Simulation summary

With LDA, we obtain for lead cadmium iodide (PbCdI₄) in P3m1 (biaxially strained by +3.6% in the (0001) plane) a volume of 37.9 Å³ per atom.
Measurements on CdTe (F-43m) find a volume of 34.01 Å³/atom (diffraction). Calculations on zinc-blende cadmium(II) telluride in F4̄3m with PW91 yield a volume of 36.3 Å³ per atom.
Calculations on Pd₅CoSi₂Ge in Amm2 (-3% [100] uniaxial strain) with PBEsol yield a volume of 13.6 Å³ per atom.
Experimentally, H12CuSnN2O6 (P-1) has a volume of 7.88 Å³/atom (diffraction). Calculations on H12CuSnN2O6 in P-1 with rev-vdW-DF2 yield a volume of 7.7 Å³ per atom.
With PBE, we obtain for intermetallic AuLi₄ in R3̄m a volume of 18.3 Å³ per atom.
Calculations on GeC in P3m1 (-1.5% biaxial strain in the (0001) plane) with MACE-MPA-0 (machine-learned potential) yield a volume of 12.1 Å³ per atom.
With PET-OMAD-S (machine-learned potential), we obtain for Au2O3I in R-3m a volume of 16.9 Å³ per atom.
With EAM (force field), we obtain for Fe5Ni2 in C2/m a volume of 11.1 Å³ per atom.
Calculations on 1T-HfSe2 in P-3m1 with PBE+D3(BJ) yield a volume of 24.2 Å³ per atom.
With PET-OMAD-S (machine-learned potential), we obtain for intermetallic PbBi in C2/m (biaxially strained by -1.6% in the (001) plane) (remark: doubtful: it relaxed to a cell whose proportions differ from the given one's by over 8%) a volume of 32.5 Å³ per atom.
With vdW-DF-C09, we obtain for MgCdTe2 in R3m a volume of 33.7 Å³ per atom.
Calculations on hafnium tin sulfide (HfSn₂S₆) in C2/m (at p = 1.5 GPa) with PBE+D3(BJ) yield a volume of 21.5 Å³ per atom.